Computed values

[r2SCAN meta-GGA] Sc2InGaN4 (space group Cmmm), +2.4% biaxial strain parallel to (100): lattice constant a = 6.273 Å, lattice constant b = 9.304 Å, lattice constant c = 3.225 Å, density = 5.830 g/cm³, mean distance to the nearest neighbour = 2.221 Å, shortest distance from Sc to its first shell of neighbours = 2.249 Å
[HSE06 hybrid DFT] chalcopyrite copper gallium telluride: lattice constant a = 6.063 Å, lattice constant c = 12.03 Å, density = 5.835 g/cm³, mean distance to the nearest neighbour = 2.607 Å, shortest distance from Te to its first shell of neighbours = 2.595 Å, longest distance from Te to its first shell of neighbours = 2.642 Å; vs measured: a = 6.019, c = 11.931 Å (polycrystal, 99% dense, powder XRD), density = 5.99 g/cm³ (chalcopyrite)
[GGA-PBEsol] NbVF6 (space group I4/mmm): lattice constant a = 5.642 Å, lattice constant c = 7.915 Å, density = 3.398 g/cm³, mean distance to the nearest neighbour = 1.980 Å
[r2SCAN meta-GGA] Ba2ScSbO6 (space group Fm-3m): lattice constant a = 8.228 Å, density = 6.407 g/cm³, mean distance to the nearest neighbour = 2.192 Å; vs measured: a = 8.2 Å (powder X-ray diffraction); Ba2ScSbO6 (tetragonal): density = 6.54 g/cm³
[r2SCAN meta-GGA] CdZn3Te4 (space group R3m): lattice constant a = 4.393 Å, lattice constant c = 43.33 Å, density = 5.635 g/cm³, mean distance to the nearest neighbour = 2.666 Å
[r²SCAN+D3(BJ)] YHBr2 (space group P63/mmc): lattice constant a = 3.816 Å, lattice constant c = 14.04 Å, density = 4.684 g/cm³, mean distance to the nearest neighbour = 2.559 Å, shortest distance from Br to its first shell of neighbours = 2.915 Å, longest distance from Br to its first shell of neighbours = 2.915 Å
[r2SCAN meta-GGA] MgPt2Zn3 (space group Cmmm): lattice constant a = 5.124 Å, lattice constant b = 8.882 Å, lattice constant c = 4.248 Å, density = 10.49 g/cm³, mean distance to the nearest neighbour = 2.637 Å, mean distance from Pt to its 6 nearest neighbours = 2.589 Å
[r2SCAN meta-GGA] Ba3AlO5 (space group I4/mcm): lattice constant a = 7.219 Å, lattice constant c = 11.68 Å, density = 5.664 g/cm³, mean distance to the nearest neighbour = 2.188 Å, mean distance from Al to its 4 nearest neighbours = 1.763 Å
[r2SCAN meta-GGA] Al2BAs3 (space group P3m1): lattice constant a = 3.814 Å, lattice constant c = 9.479 Å, density = 4.027 g/cm³, mean distance to the nearest neighbour = 2.270 Å, shortest distance from B to its first shell of neighbours = 2.078 Å, longest distance from B to its first shell of neighbours = 2.297 Å
[GGA-PBEsol] Sc3CoNi2 (space group P4/mmm): lattice constant a = 3.105 Å, lattice constant c = 9.335 Å, density = 5.743 g/cm³, mean distance to the nearest neighbour = 2.682 Å, mean distance from Ni to its 8 nearest neighbours = 2.699 Å
[HSE06 hybrid DFT] BaMg2O3 (space group Immm): lattice constant a = 3.576 Å, lattice constant b = 4.170 Å, lattice constant c = 10.58 Å, density = 4.923 g/cm³, mean distance to the nearest neighbour = 2.150 Å
[r2SCAN meta-GGA] SnSiGe2 (space group P3m1): lattice constant a = 4.131 Å, lattice constant c = 20.25 Å, density = 4.862 g/cm³, mean distance to the nearest neighbour = 2.474 Å, shortest distance from Sn to its first shell of neighbours = 2.580 Å, longest distance from Sn to its first shell of neighbours = 2.653 Å
[r2SCAN meta-GGA] AgInAt4 (space group I-4), -1.6% biaxial strain parallel to (001): lattice constant a = 6.567 Å, lattice constant c = 12.67 Å, density = 6.458 g/cm³, mean distance to the nearest neighbour = 2.862 Å, shortest distance from In to its first shell of neighbours = 2.850 Å, longest distance from In to its first shell of neighbours = 2.850 Å
[HSE06 hybrid DFT] LaZrN2I (space group P21/m), at 2 GPa: lattice constant a = 7.496 Å, lattice constant b = 4.249 Å, lattice constant c = 7.775 Å, density = 5.620 g/cm³, mean distance to the nearest neighbour = 2.301 Å, mean distance from the Zr site to its 4 nearest neighbours = 2.104 Å
[r2SCAN meta-GGA] FeScF6 (space group R-3) (remark: doubtful: two programs disagree under PBEsol): lattice constant a = 5.317 Å
[HSE06 hybrid DFT] Al3PAsSb (space group Cm): lattice constant a = 21.21 Å, lattice constant b = 4.080 Å, lattice constant c = 7.084 Å, density = 3.546 g/cm³, mean distance to the nearest neighbour = 2.444 Å, β of the conventional cell = 109.4 °